DFT results

According to r2SCAN+D3(BJ)-ATM, Zr2SSeTe2 (space group P3m1, #156) (-1% [11-20] uniaxial strain) has an average DOS within approximately ±0.2 eV of the Fermi level of 0.140 states/eV per atom, a ΔE vs. the undeformed cell of 0.772 meV/atom and an applied uniaxial stress (σ > 0 for tension) of -0.853 GPa.
According to DFT-LDA, MgSiO3 (space group P21/m, #11) has a lowest zone-center optical phonon frequency (negative if imaginary) of 105.8 1/cm, a one-third of the trace of the high-frequency dielectric tensor of 2.780 and a polarization-averaged long-wavelength refractive index of 1.667. Experimentally, MgSiO3 (Pbca) has an electronic permittivity of 2.66 (along c, 60 K, polarised infrared reflectance). Experimentally, MgSiO3 (clinoenstatite, P21/c) has a refractive index of 1.66 (at 589 nm).
At the vdW-DF2 level, LiLuS2 (space group R-3m, #166) shows a calculated band gap of 2.16 eV.
According to HSE06 hybrid DFT, KO3 (space group P21, #4) has a volume per atom of 16.0 A^3/atom. When KO3 (I4/mcm) is measured, the volume is 16.64 Å³/atom (253 K, diffraction).
At the DFT (PBEsol) level, CdHgZnS3 (space group Cm) shows a conduction-band effective mass of 0.08 m₀.
According to HSE06 hybrid DFT, YAgSeS (space group P3m1, #156) has a unit-cell edge length a of 4.102 angstrom, a length of lattice vector c of 20.54 angstrom, a density ρ of 5.123 g/cc and a ⟨dNN⟩ of 2.643 angstrom.
At the HSE06 hybrid DFT level, Ag2Cu5Al (space group I4/mmm, #139) (lattice parameters set to Ag2Zn5Al values) shows a calculated band gap of 0.00 eV.
According to r2SCAN meta-GGA, CsSiSe3 (space group P-1, #2) has a volume per atom of 33.7 A^3/atom.
According to r2SCAN+rVV10, Ni2InAuSn2 (space group P-4m2) has a volume per atom of 18.5 A^3/atom.
According to DFT (PBEsol), NaGaS2 (space group I4/mcm) has an elastic tensor component C33 of 100.7 GPa, an elastic tensor component C44 of 3.84 GPa, a frequency of the highest optical mode at Γ in the computed cell of 382.0 1/cm and a polycrystalline Poisson's ratio ν (Hill average) of 0.334.
According to r2SCAN meta-GGA, Ba2MnO2Cl2 (space group I4/mmm, #139) (lattice parameters set to Sr2MnO2Cl2 values) has a net magnetic moment μ of 0.71 Bohr magnetons per atom.
At the DFT-LDA level, TiNbAu (space group P-3m1, #164) shows a volume per atom of 16.2 A^3/atom.
According to DFT (PBEsol), KNa4I5 (space group R-3m, #166) has a conduction-band effective mass of 0.27 m₀.
At the PET-MAD-S 1.6 (machine-learned potential) level, ScMo5 (space group Cmmm, #65) shows a shear modulus (VRH average) of 91.35 GPa, a VRH-averaged elastic modulus E of 234.2 GPa, a polycrystalline Poisson's ratio ν (Hill average) of 0.282, a polycrystalline longitudinal elastic wave velocity vl of 5.803 km/s, a vt (polycrystal) of 3.197 km/s and an elastic Debye temperature θD of 418.8 K.
At the DFT-LDA level, Na2AuCuSe2 (space group C2/m, #12) (remark: doubtful: the gap is so narrow that the bands may be inverted) shows a hole effective mass mh* harmonically averaged over directions of 0.686 m₀.
According to PET-MAD-S 1.6 (machine-learned potential), BaSrSeTe (space group R3m) has an elastic tensor component C44 of 29.39 GPa, a polycrystalline Poisson's ratio ν (Hill average) of 0.248, a polycrystalline longitudinal elastic wave velocity vl of 3.716 km/s, a vt (polycrystal) of 2.151 km/s and an elastic Debye temperature θD of 213.6 K.
According to HSE06 hybrid DFT, InFeF6 (space group P-1, #2) (remark: doubtful: two programs disagree under PBEsol) has a unit-cell edge length a of 5.468 angstrom and a b of 5.468 angstrom.
At the optB88-vdW level, Pb3SSe2 (space group C2/c, #15) shows a volume per atom of 29.5 A^3/atom.
According to DFT (PBEsol), Mn2AlIn3 (space group Fmmm, #69) (remark: doubtful: the cell and its end members may not have kept one structure) has a ΔH_mix relative to MnAl2 (P4/mmm) and MnIn2 (P4/mmm) of 44.80 meV/atom.
According to OFR2, NiCu3Ag2 (space group P-3m1, #164) (+1% [0001] uniaxial strain) has an average DOS within approximately ±0.2 eV of the Fermi level of 0.463 states/eV per atom, a ΔE vs. the undeformed cell of 0.748 meV/atom and an applied uniaxial stress (σ > 0 for tension) of 1.751 GPa.
At the r2SCAN meta-GGA level, SrSnO3 (space group Imma, #74) (shear strain of +2.25% between the [001] and [100] directions) shows a ΔE vs. the undeformed cell of 1.068 meV/atom and a shear component of the stress tensor of 1.180 GPa.
According to r2SCAN meta-GGA, La2AuCuGe2 (space group P-6m2) has a formation enthalpy of -0.85 eV atom⁻¹.
At the DD-RSH-CAM level, NaHgSbS4 (space group I-4, #82) (lattice parameters set to NaHgPS4 values) shows a calculated band gap of 3.35 eV.
At the PBEsol+SOC level, ZnLa3O (space group Pm-3m, #221) (remark: doubtful) shows an average DOS within approximately ±0.2 eV of the Fermi level of 0.681 states/eV per atom.
At the r2SCAN meta-GGA level, BeCd2Zn5S8 (space group R3m, #160) shows a lowest zone-center optical phonon frequency (negative if imaginary) of 26.85 1/cm, a directionally averaged lattice thermal conductivity κL at 300 K of 6.761 W/(m K), a κ_lat ⊥ c at 300 K of 7.562 W/(m K), a phonon thermal conductivity along the c-axis at 300 K of 5.159 W/(m K) and a mean phonon thermal conductivity κph at 300 K, excluding phonon-isotope scattering of 7.045 W/(m K).
At the HSE06 hybrid DFT level, K2SrTa2O7 (space group I4/mmm, #139) (under 6 GPa pressure) shows a calculated lowest direct band-gap energy E_dir of 3.994 eV.
At the PET-OMat-S (machine-learned potential) level, NbPdGe (space group P-6m2, #187) shows a volume per atom of 16.2 A^3/atom.
At the r2SCAN meta-GGA level, NaFeO3 (space group R-3c, #167) (remark: not the ground state; doubtful: the gap is so narrow that the bands may be inverted) shows a conduction-band effective mass of 0.54 m₀.
According to r2SCAN meta-GGA, RbKAuAs (space group Ama2, #40) (under 1.5 GPa pressure) (remark: without LO-TO splitting) has a highest phonon wavenumber at q = 0 (without LO–TO splitting) of 217 1/cm.
At the r2SCAN meta-GGA level, GaAl2P3 (space group P3m1) (-3.6% biaxial strain in the (0001) plane) shows an ε⊥ (normal to the (0001) plane) of 1.856 %.
According to DFT (PBEsol), HfNi2Si2 (space group I4/mmm, #139) has a formation enthalpy of -0.83 eV atom⁻¹.
According to PET-MAD-S 1.6 (machine-learned potential), Al2TeSe4 (space group I4/m, #87) has a shear modulus (VRH average) of 20.64 GPa, a VRH-averaged elastic modulus E of 47.57 GPa, an elastic tensor component C11 of 47.49 GPa, an elastic tensor component C12 of -4.18 GPa, an elastic tensor component C13 of 13.93 GPa and an elastic tensor component C33 of 80.47 GPa.